Computed values

PBE0 run on In5Ga2P4As3 [Cm] finished: calculated widest gap near the Fermi level = 1.264 eV, calculated gap between filled and empty levels = 1.264 eV
HSE06+D3(BJ) run on Ga5Al3Se4S4 [P3m1] finished: calculated widest gap near the Fermi level = 1.658 eV, calculated gap between filled and empty levels = 1.658 eV
DFT-PBEsol run on chalcopyrite copper aluminum diselenide, Br substitutional on Se (Br_Se), 1/16 substitution finished: calculated widest gap near the Fermi level = 0.594 eV, calculated gap between filled and empty levels = 0.000 eV [lab value: undoped CuAlSe2 (chalcopyrite, I-42d): band gap = 2.65 eV (110 K)]
CAM-B3LYP run on BaPbCl4 [P4/mmm], neutral Ba-on-Pb antisite, 24-atom cell finished: calculated widest gap near the Fermi level = 7.495 eV, calculated gap between filled and empty levels = 7.495 eV
sX-LDA run on Rb2YScSe4 [P2/m], Lu substitutional on Sc (Lu_Sc), 1/4 substitution finished: calculated widest gap near the Fermi level = 2.267 eV, calculated gap between filled and empty levels = 2.267 eV
DFT (LDA) run on BaH2I2O7 [C2/c], As substitutional on O (As_O) (site 4 of 4), 1/14 substitution finished: calculated widest gap near the Fermi level = 0.743 eV, calculated gap between filled and empty levels = 0.282 eV
r2SCAN+D3(BJ) run on HfSn2S3Se3 [R3] finished: calculated widest gap near the Fermi level = 0.725 eV, calculated gap between filled and empty levels = 0.725 eV
DFT-r2SCAN run on Mg2SnGeN4 [Pc], Cu substitutional on Mg (Cu_Mg) (site 1 of 2), with 12.5% copper finished: calculated widest gap near the Fermi level = 1.064 eV, calculated gap between filled and empty levels = 0.293 eV
DFT-HSE06 run on wadsleyite (Mg2SiO4) [Imma], B substituting for Si, 1 in 4 finished: calculated widest gap near the Fermi level = 4.298 eV, calculated gap between filled and empty levels = 1.900 eV, net spin moment of the cell = 1 μB, largest spin moment on one atom = 0.647 μB [lab value: undoped Mg2SiO4 (forsterite, Pnma): band gap = 8.7 eV (300 K, normal-incidence specular reflectance)]
DFT (LDA) run on Mg2Zn3Te5 [I-4m2], neutral Zn vacancy defect (Vac_Zn) (site 1 of 2), 30-atom supercell finished: calculated widest gap near the Fermi level = 1.354 eV, calculated gap between filled and empty levels = 0.000 eV
DFT-HSE06 run on wurtzite-stannite copper zinc germanium sulfide, Cd substitutional on Cu (Cd_Cu), 1/8 substitution finished: calculated widest gap near the Fermi level = 1.418 eV, calculated gap between filled and empty levels = 0.000 eV [lab value: undoped Cu2ZnGeS4 (Pmn21): band gap = 2.02 eV (300 K, polarized absorption)]
optB88-vdW run on GeSi4O10 [F222], neutral O vacancy defect (Vac_O) (site 2 of 3), 30-atom supercell finished: calculated widest gap near the Fermi level = 5.224 eV, calculated gap between filled and empty levels = 5.224 eV
HISS run on In3GaSe4 [R3m], neutral Ga vacancy, 32-atom cell finished: calculated widest gap near the Fermi level = 0.493 eV, calculated gap between filled and empty levels = 0.000 eV
DFT-HSE06 run on Rb3InI4 [Cmmm], Tl substituting for Rb (site 1 of 2), 1 in 12 finished: calculated widest gap near the Fermi level = 3.613 eV, calculated gap between filled and empty levels = 3.613 eV
r2SCAN-L run on Y2H2BrI3 [P3m1], neutral Li interstitial, 32-atom cell finished: calculated widest gap near the Fermi level = 3.176 eV, calculated gap between filled and empty levels = 0.000 eV
WC run on ScGa5N6 [P3m1], As substitutional on N (As_N) (site 2 of 6), 1/18 substitution finished: calculated widest gap near the Fermi level = 1.144 eV, calculated gap between filled and empty levels = 1.144 eV
DD-RSH-CAM run on ramsdellite titanium dioxide, Ni substitutional on Ti (Ni_Ti), 1/8 substitution finished: calculated widest gap near the Fermi level = 3.725 eV, calculated gap between filled and empty levels = 3.725 eV [lab value: undoped TiO2 (phase not stated): band gap = 3.0 eV (298 K)]
DFT-HSE06 run on ilmenite zinc metastannate, Ta substitutional on Sn (Ta_Sn), with 7.14% tantalum finished: calculated widest gap near the Fermi level = 3.338 eV, calculated gap between filled and empty levels = 0.000 eV [lab value: undoped ZnSnO3 (R-3): optical gap = 3.7 eV (at an unstated temperature, by optical absorption)]
DFT-PBEsol run on Ba4PtO6 [R-3c], neutral O vacancy, 44-atom cell finished: calculated widest gap near the Fermi level = 1.764 eV, calculated gap between filled and empty levels = 1.764 eV
DFT-PBEsol run on Zn10STe9 [Cm] finished: calculated widest gap near the Fermi level = 0.787 eV, calculated gap between filled and empty levels = 0.787 eV
DD-r2SCANH run on AgInTe2 [I-42d], Hf substituting for Ag, 1 in 10 finished: calculated widest gap near the Fermi level = 0.764 eV [lab value: undoped AgInTe2 (I-42d): band gap = 0.96 eV]
DFT-HSE06 run on Zn2GaNO2 [Cmc2_1], Ge substitutional on Ga (Ge_Ga), 1/6 substitution finished: calculated widest gap near the Fermi level = 2.365 eV, calculated gap between filled and empty levels = 0.000 eV
r2SCAN+D3(BJ) run on MgCdZn2S4 [I-42m], O substitutional on S (O_S), 1/20 substitution finished: calculated widest gap near the Fermi level = 2.380 eV, calculated gap between filled and empty levels = 2.380 eV
HSE06+D3(BJ) run on Mo2SSe2Te [Cm], Bi substitutional on Te (Bi_Te) (site 2 of 2), 1/4 substitution finished: calculated widest gap near the Fermi level = 0.655 eV, calculated gap between filled and empty levels = 0.000 eV
DFT-r2SCAN run on PtPbBi6I12 [R-3], Cl substituting for I (2-fold site), 1 in 24 finished: calculated widest gap near the Fermi level = 1.432 eV, calculated gap between filled and empty levels = 1.432 eV
M05-2X run on orthorhombic barium disilicide, Ti substitutional on Ba (Ti_Ba) (9-fold site), 1/8 substitution finished: calculated widest gap near the Fermi level = 3.008 eV, calculated gap between filled and empty levels = 3.008 eV, net spin moment of the cell = 2 μB, largest spin moment on one atom = 1.659 μB [lab value: undoped BaSi2 (Pnma): band gap = 1.24 eV (diffuse reflectance)]
TASK run on Ra2AsI [R-3m] finished: calculated widest gap near the Fermi level = 2.543 eV, calculated gap between filled and empty levels = 2.543 eV
TASK run on SrMnTeO6 [P312], neutral H interstitial (H_i), 27-atom supercell finished: calculated widest gap near the Fermi level = 1.881 eV, calculated gap between filled and empty levels = 0.000 eV
DFT-HSE06 run on AlGaN2 [P3m1] finished: calculated widest gap near the Fermi level = 4.227 eV, calculated gap between filled and empty levels = 4.227 eV
DFT-HSE06 run on RbK2SbBr6 [R3], Cl substitutional on Br (Cl_Br) (site 2 of 2), 1/18 substitution finished: calculated widest gap near the Fermi level = 3.919 eV, calculated gap between filled and empty levels = 3.919 eV
DFT-HSE06 run on Sn4SSe7, Bi substitutional on Se (Bi_Se) (site 7 of 7) in a sheet, 1/21 substitution finished: calculated widest gap near the Fermi level = 0.482 eV, calculated gap between filled and empty levels = 0.000 eV
DFT-PBEsol run on low-pressure magnesium boron nitride, Au substitutional on B (Au_B), 1/6 substitution finished: calculated widest gap near the Fermi level = 1.175 eV, calculated gap between filled and empty levels = 0.183 eV